Computed values

Q: What does PW91 give for cubic CsO4Cl in F-43m (+0.8% biaxial strain in the (001) plane)?
A: The volume is 21.1 Å³/atom.
Measurements on unstrained CsO4Cl (F-43m) find a volume of 21.01 Å³/atom (diffraction).

Task: estimate the PET-OMat-S (machine-learned potential) result for YInSi2O7 in C2 (-3% uniaxial strain along [001]).
Answer: volume 12.7 Å³/atom

Task: estimate the PET-OMat-S (machine-learned potential) result for zinc-blende aluminum antimonide.
Answer: volume 30.2 Å³/atom
When it is measured, the volume is 28.86 Å³/atom (diffraction).

Q: What does rev-vdW-DF2 give for GeBi3SbTe7 in P3m1?
A: The volume is 32.9 Å³/atom.

Task: estimate the PBEsol result for zinc metatitanate in Imma.
Answer: volume 10.1 Å³/atom

Task: estimate the MACE-MPA-0 (machine-learned potential) result for Au2Bi2SnSb in Pmm2 (remark: doubtful: it relaxed to a cell whose proportions differ from the given one's by over 8%).
Answer: volume 28.0 Å³/atom

Q: What does SevenNet-0 (machine-learned potential) give for MnFeCo6 in P4/mmm (-1.6% biaxial strain in the (110) plane)?
A: The volume is 10.7 Å³/atom.

Q: What does r2SCAN give for body-centered cubic vanadium?
A: The volume is 13.3 Å³/atom.
Measurements on V (Im-3m) find a volume of 13.73 Å³/atom (diffraction).

Task: estimate the LDA result for 1T-hafnium disulfide.
Answer: volume 20.7 Å³/atom

Q: What does rev-vdW-DF2 give for rock-salt germanium monosulfide in Fm-3m?
A: The volume is 19.8 Å³/atom.
Measurements on GeS (Pnma) find a volume of 20.54 Å³/atom (diffraction).

Task: estimate the r2SCAN result for PbSi5N8 in R-3m.
Answer: volume 9.4 Å³/atom

Q: What does r2SCAN give for TaWO4 in Pmmm?
A: The volume is 11.4 Å³/atom.

Q: What does MACE-MPA-0 (machine-learned potential) give for RuNbO4 in Cmmm?
A: The volume is 11.7 Å³/atom.

Task: estimate the rev-vdW-DF2 result for Ge2SSe in P21/m (+1.5% uniaxial strain along [010]).
Answer: volume 22.2 Å³/atom

Task: estimate the SevenNet-l3i5 (machine-learned potential) result for MgZnO2 in P3m1.
Answer: volume 12.3 Å³/atom

Q: What does MACE-MPA-0+D3(BJ) (machine-learned potential) give for bismuth disulfide in C2/m (-1.6% uniaxial strain along [100])?
A: The volume is 23.1 Å³/atom.

Q: What does PET-MAD-S 1.6 (machine-learned potential) give for TiNbGe2Si2 in C2 (-0.5% uniaxial strain along [100])?
A: The volume is 15.0 Å³/atom.

Q: What does vdW-DF-C09 give for AlInSe2Te in R3m?
A: The volume is 25.2 Å³/atom.

Task: estimate the SCAN result for rock-salt tantalum carbide in Fm-3m.
Answer: volume 11.0 Å³/atom
As measured, it has a volume of 11.04 Å³/atom (diffraction).

Task: estimate the LDA result for In3GaAs3Bi in Amm2.
Answer: volume 28.4 Å³/atom

Q: What does r2SCAN give for rutile SnO2 in P42/mnm?
A: The volume is 12.1 Å³/atom.
Experiment gives it a volume of 11.92 Å³/atom (diffraction).

Q: What does PBEsol give for HfGeO4 in Cmmm?
A: The volume is 10.9 Å³/atom.
In experiments on HfGeO4 (I41/a), the volume is 10.34 Å³/atom (diffraction).

Task: estimate the MACE-MPA-0 (machine-learned potential) result for NbMo3 in R-3m.
Answer: volume 16.3 Å³/atom

Q: What does rigid-ion Morse (force field) give for magnesium metagermanate in R32 (-1.6% biaxial strain in the (11-20) plane)?
A: The volume is 9.6 Å³/atom.
Measurements on unstrained MgGeO3 (C2/c) find a volume of 10.88 Å³/atom (293 K, diffraction).